Computed values

Formula  Symmetry  System  Method  Remark  Result  experiment
La6InAgZn4  #139  -  HSE  -  formation energy from the elements -0.4 eV/atom  -
TaMo8  #139  sheared by +2.25% between the [001] and [100] axes  r²SCAN  without LO-TO splitting  highest-frequency Γ mode without LO–TO splitting 280 cm⁻¹  -
NbW2Mo9  #71  -  HISS  -  theoretical energy band gap 0.0 eV  -
Li2SrCaSb2  #164  -  PET-MAD-S 1.6 (machine-learned potential)  -  C44 29.12 GPa; Poisson's ratio (Hill) 0.187; longitudinal wave velocity of the polycrystalline aggregate 4.267 km/s; polycrystalline shear wave velocity 2.648 km/s; ΘD (elastic) 292.3 K  -
ZrAg5Ga  #123  -  SCAN+rVV10  -  volume 19 A^3/atom  -
B2 AuMg  Pm-3m  +2.25% biaxial strain in the (001) plane  HSE  doubtful: the k-mesh, or the interpolation on it, may be too coarse  volume 18 A^3/atom  unstrained AuMg (Pm-3m): volume 17.31 Å³/atom (diffraction)
scheelite-type CaMoO4  I41/a  +1% uniaxial strain along [001]  r²SCAN  without LO-TO splitting  highest-frequency Γ mode without LO–TO splitting 894 cm⁻¹  unstrained CaMoO4 (scheelite, I41/a): highest zone-centre phonon 880 cm⁻¹ (powder, Raman)
Nb2Si  P63/mmc  on the lattice of Hf2Si  LDA  -  density of states N(E) averaged over approximately EF ± 0.2 eV 0.915 states/eV per atom  -
Ca3AlO  #221  ε = +1% along [110], all other strain components zero  HSE03  without LO-TO splitting  highest-frequency Γ mode without LO–TO splitting 281 cm⁻¹  -
Y2Ni2Te  #187  -  GGA-PBEsol  -  C33 136.3 GPa; C44 28.75 GPa; Drude plasma energy ħω_p averaged over directions 3.042 eV; ab-plane unscreened plasma frequency 3.342 eV; direction-averaged resistivity scaling figure of merit (ρ0λ) 14.66 10⁻¹⁶ Ω m²; basal-plane ρλ 12.04 10⁻¹⁶ Ω m²  -
Cd3Zn4Se7  #160  ε_biax = -2% in the (0001) plane  GGA-PBEsol  -  volume 24 A^3/atom  -
CdZnSeTe  #24  under an applied pressure of 2 GPa  r²SCAN  -  volume 28 A^3/atom  -
Heusler MgPd2In  -  -  r2SCAN-L  -  density of states N(E) averaged over approximately EF ± 0.2 eV 0.380 states/eV per atom; average vF 9.620 10⁵ m/s  -
PdSbAs  #31  +1.6% (001) biaxial strain, out-of-plane dimension fixed  GGA-PBEsol  -  lowest zone-center optical phonon frequency (negative if imaginary) 77.82 cm⁻¹  -
BeCd2Se3  #156  -  AM05  doubtful  average ε∞ 7.232; static refractive index n(0) averaged over directions 2.689  -
Sr3SSe2  P-3m1  -  TASK  -  average electron effective mass 0.41 m₀  -
Ga4AlP4Sb  #44  -  GGA-PBEsol  -  volume 22 A^3/atom  -
Cu3Au-type HfPt3  -  ε_biax = -0.75% in the (001) plane  SevenNet-0 (machine-learned potential)  -  lowest zone-center optical phonon frequency (negative if imaginary) 48.59 cm⁻¹  -
Be2Zn4S2Te3Se  #5  -  vdW-DF3-opt1  doubtful: it includes the strain energy of another functional's geometry  ΔE_mix vs. Imm2 BeZn2SSe2 and Imm2 BeZn2STe2 6.938 meV atom⁻¹  -
Sc2Al3AgSe8  #44  -  HSE  -  volume 23 A^3/atom  -
CdZnO2  #122  -  MACE-MPA-0 (machine-learned potential)  -  lowest zone-center optical phonon frequency (negative if imaginary) 87.60 cm⁻¹  -
TiVTa6  #123  -  r²SCAN  -  ab-plane electron-phonon resistivity at 300 K 32.67 μΩ-cm; c-axis electron-phonon resistivity at 300 K 38.09 μΩ-cm; λe-ph 1.481; electron mean free path at 300 K 1.592 nm  -
Na2CaGeCl6  #146  under an applied pressure of 1 GPa  LDA  -  volume 23 A^3/atom  -
KInO2  #160  -  r²SCAN  doubtful: two programs disagree under PBEsol  direction-averaged lattice contribution to the thermal conductivity at 300 K 10.66 W m⁻¹ K⁻¹; lattice thermal conductivity (κxx + κyy + κzz)/3 at 300 K with one isotope per element 10.73 W m⁻¹ K⁻¹  -
Ti4MoRu3  #123  -  GGA-PBEsol  -  lowest zone-center optical phonon frequency (negative if imaginary) 79.40 cm⁻¹  -
AgSn2  #225  ε_biax = +0.8% in the (111) plane  vdW-DF  doubtful  density of states N(E) averaged over approximately EF ± 0.2 eV 0.611 states/eV per atom; average vF 9.357 10⁵ m/s  -
TaNbCu3Ti3  #99  -  r²SCAN  -  density of states N(E) averaged over approximately EF ± 0.2 eV 1.001 states/eV per atom  -
Ba2Bi2O5  #123  -  GGA-PBEsol  -  C44 20.24 GPa; Poisson's ratio (Hill) 0.293; longitudinal wave velocity of the polycrystalline aggregate 4.191 km/s; polycrystalline shear wave velocity 2.266 km/s; ΘD (elastic) 288.5 K  -
La2Mn2O3Se2  #139  -  WC  -  theoretical energy band gap 0.5 eV  optical gap 1.38 eV (powder, absorption onset)
Li3Ga  #225  -  LDA  -  volume 15 A^3/atom  -
HgZn2SeTe2  #44  -  GGA-PBEsol  -  bulk modulus B 51 GPa  -
Mg2AgGaTe4  I-42m  -  TM  -  formation energy from the elements -0.5 eV/atom  -